DFT results

According to r²SCAN+U, RbCuCoF7 (Pm) has a density of 4.18 g/cm³ and a signed distance to the hull of all other phases (positive above) of 11 meV/atom.

According to r²SCAN+U, NiAsO4 (P3121) has a computed band gap of 1.5 eV.

According to r2SCAN meta-GGA, Ni2(BO3)(CO3) (P2/c) has an E_form of -1.6 eV atom⁻¹.

According to r²SCAN+rVV10, perovskite KVF3 has an E_form of -3.1 eV atom⁻¹.

At the r2SCAN meta-GGA level, Ba2ScOsO6 (P4/mmm) shows a largest atomic magnetic moment of 1.13 μ_B, a magnetic polarization J of 0.00 T and a magnetic energy difference ΔE = E_other − E_FM (lowest-energy other order) of -163 meV per magnetic atom.

According to r²SCAN+rVV10, K2UCl6 (I4/mmm) has a density of 3.05 g/cm³ and a cohesive energy of 4.01 eV atom⁻¹.

At the r2SCAN meta-GGA level, β-SnSe shows an E_form of -0.4 eV atom⁻¹. In experiments on it, the formation enthalpy is -94.5 kJ/mol (β, 298 K).

At the r2SCAN meta-GGA level, Ir2SbAsTe2 (P2_1) shows a K_0 of 141 GPa.

At the r2SCAN meta-GGA level, the (103) face of YPd2Ge2 (I4/mmm) shows an electron work function of 4.2 eV.

According to r²SCAN+U, CoFe2TcO6 (R3) has a V/N of 10 A^3/atom.

At the DD-r²SCANH with spin-orbit coupling level, Fr2GeH6 (Fm-3m) shows a computed band gap of 3.6 eV.

At the GGA-PBE level, Cu3NbS4 (P-42m) shows a density of 4.37 g/cm³, a signed distance to the hull of all other phases (positive above) of 106 meV/atom and a cohesive energy of 4.24 eV atom⁻¹.

According to r2SCAN meta-GGA, TaNiIr2 (Cmcm) has a magnetic moment of 0.2 μB per atom.

At the HSE06 hybrid DFT level, wurtzite MgTe shows a V/N of 34 A^3/atom. In the lab, it shows a volume of 33.00 Å³/atom (diffraction).

At the r2SCAN meta-GGA level, CaNiIn4 (Cmcm) shows a shear modulus μ of 31 GPa and a modulus of elasticity in tension of 80 GPa.

According to r²SCAN+rVV10, BaAgTeF (P4/nmm) has a K_0 of 49 GPa.